Calculated properties

We ran HSE06 on orthorhombic VMgO₃ (Cmcm, orthorhombic) (+2.4% biaxial strain in the (100) plane) and found that its longest O bond length in the first coordination shell is 2.073 Å and its strain component in the direction normal to (100) is -1.058 %.
We ran optB88-vdW on orthorhombic Al₄Ga₂AsSb₅ (Pmm2, orthorhombic) and found that its harmonic mean of the directional hole effective masses is 0.134 m0.
We ran PBEsol on MoSi3C4 (Pmm2) (Pmm2 order) and found that its cell volume per atom is 11.0 Å3/atom.
When Ca2Ni3As (R-3m) is calculated with r²SCAN, the mean density of states in a window of roughly ±0.2 eV centred on E_F is 0.541 states/eV per atom.
We ran HSE12 on monoclinic Pb₅Ge₆C (Pm, monoclinic) (on the lattice of Sn5Ge6C) and found that its calculated band gap is 0.00 eV.
We ran PBEsol on cubic perovskite Rh₃ScB and found that its mean density of states in a window of roughly ±0.2 eV centred on E_F is 0.628 states/eV per atom.
When orthorhombic scandium orthoniobate (Cmmm, orthorhombic) (-1.6% uniaxial strain along [100]) is calculated with LDA, the calculated minimum direct energy gap is 2.157 eV. In the lab, unstrained ScNbO4 (monoclinic wolframite-type, P2/c) shows a band gap of 4.8 eV (powder, UV-vis diffuse reflectance).
We ran r²SCAN on orthorhombic CaLi₂AsP (Fmm2, orthorhombic) (I4mm order) and found that its cell volume per atom is 18.0 Å3/atom.
When Pb3Sn3S4Se2 (P3m1) (-3% uniaxial strain along [11-20]) is calculated with r²SCAN (remark: doubtful: the cells may differ in a second way, such as a distortion that only some of them made, so their differences needn't come from the stated change), the mean transverse strain ε_trans is 1.608 %.
We ran r²SCAN on orthorhombic Bi₂ZrSb (Cmc2₁, orthorhombic) and found that its cell volume per atom is 27.1 Å3/atom.
We ran revTPSS on orthorhombic Bi₂TiBa (Cmcm, orthorhombic) (remark: doubtful: it includes the strain energy of another functional's geometry) and found that its formation energy per atom is -0.45 eV per atom.
We ran B3LYP on monoclinic GaScN₂ (Cm, monoclinic) and found that its calculated minimum direct energy gap is 2.450 eV.
We ran HSE06 on rhombohedral ZnMg₃STe₃ (R3m, rhombohedral) and found that its calculated band gap is 2.29 eV.
We ran r²SCAN on rhombohedral Mg₄PbSSe₄ (R3m, rhombohedral) and found that its formation energy per atom is -1.30 eV per atom.
We ran HSE06+BSE on triclinic GaLiCl₃Br (P1, triclinic) and found that its binding energy E_b of the lowest-energy direct exciton is 2.137 eV, its spectral position of the lowest-energy bright exciton is 4.331 eV and its refractive index at 589 nm including excitonic effects is 1.800.
When tetragonal Au₂VNb₂ (I4/mmm, tetragonal) is calculated with r²SCAN, the incompressibility is 189 GPa.
When trigonal Zn₅CdSSe₅ (P3m1, trigonal) is calculated with PBEsol, the VRH shear modulus G is 25.77 GPa, the VRH-averaged elastic modulus E is 68.21 GPa, the C11 is 100.1 GPa, the C12 is 49.78 GPa and the C13 is 39.85 GPa.
We ran HSE06 on ScTa2Sn4 (I4/mmm) and found that its formation energy per atom is 0.07 eV per atom.
We ran MACE-MPA-0 (machine-learned potential) on triclinic Mo₂TiHfO₁₀ (P1̄, triclinic) and found that its VRH shear modulus G is 32.11 GPa, its VRH-averaged elastic modulus E is 77.86 GPa, its VRH Poisson's ratio is 0.213, its longitudinal acoustic velocity (polycrystalline average) is 4.551 km/s, its transverse acoustic velocity v_T in polycrystalline form is 2.749 km/s and its Debye characteristic temperature from elastic data is 358.0 K.
We ran r²SCAN on NbWAl2Rh2 (Imm2) and found that its formation energy per atom is -0.46 eV per atom.
When Nb3Ru4Ti (I4/mmm) is calculated with r²SCAN, the mean density of states in a window of roughly ±0.2 eV centred on E_F is 0.886 states/eV per atom, the VRH shear modulus G is 81.98 GPa, the VRH-averaged elastic modulus E is 221.1 GPa, the C11 is 344.2 GPa, the C12 is 198.8 GPa and the C13 is 195.3 GPa.
When tetragonal Cu₃Pt (P4/nmm, tetragonal) is calculated with PET-MAD-S 1.6 (machine-learned potential), the cell volume per atom is 12.5 Å3/atom.
We ran PBEsol+DMFT on Ti2CrCN2 (Fmm2) and found that its max. long-lived d moment (PM state) is 2.388 Bohr magnetons and its largest instantaneous d-shell magnetic moment is 2.796 Bohr magnetons.
We ran rVV10 on NbTiMoS6 (P3m1) (+2% biaxial strain in the (0001) plane, other dimensions held) (remark: doubtful: the average over energy may be far from the value at the Fermi level itself, and can even change the other way) and found that its mean density of states in a window of roughly ±0.2 eV centred on E_F is 0.560 states/eV per atom.
We ran SOGGA on Sr4Cd5La (P4/mmm) and found that its formation energy per atom is -0.28 eV per atom.
When rhombohedral zirconium(IV) selenide (R3m, rhombohedral) is calculated with LDA, the cell volume per atom is 23.7 Å3/atom.
We ran rev-vdW-DF2 on trigonal cobaltous chloride (P3̄m1, trigonal) and found that its net magnetization is 1.00 μB per atom.
We ran r²SCAN on tetragonal Pb₃SnZn₂Rh₈Fe₂ (I4/mmm, tetragonal) (-1.6% uniaxial strain along [001]) and found that its mean density of states in a window of roughly ±0.4 eV centred on E_F is 0.527 states/eV per atom, its spin polarization near E_F is -43.65 %, its highest spin magnetic moment among all atomic sites is 3.416 Bohr magnetons, its ΔE vs. the undeformed cell is 1.386 meV atom⁻¹ and its axial stress under uniaxial loading (tensile positive) is -1.443 GPa.
When monoclinic CrNb₆ (C2/m, monoclinic) (+2% biaxial strain in the (010) plane) is calculated with GFN1-xTB (tight binding), the cell volume per atom is 17.8 Å3/atom.
When M-type lutetium orthotantalate (+0.5% biaxial strain in the (001) plane) is calculated with HSE06, the calculated minimum direct energy gap is 5.862 eV, the harmonic mean of the directional hole effective masses is 1.743 m0, the ΔE vs. the undeformed cell is 0.444 meV atom⁻¹ and the half-trace of the in-plane stress tensor (compression negative) is 1.262 GPa.
When triclinic PN₂Cl₅ (P1, triclinic) is calculated with r2SCAN+D3(BJ) (remark: doubtful), the m_e* is 3.15 m0.
When monoclinic In₅AgAuPd₅ (Cm, monoclinic) is calculated with PBEsol, the formation energy per atom is -0.37 eV per atom.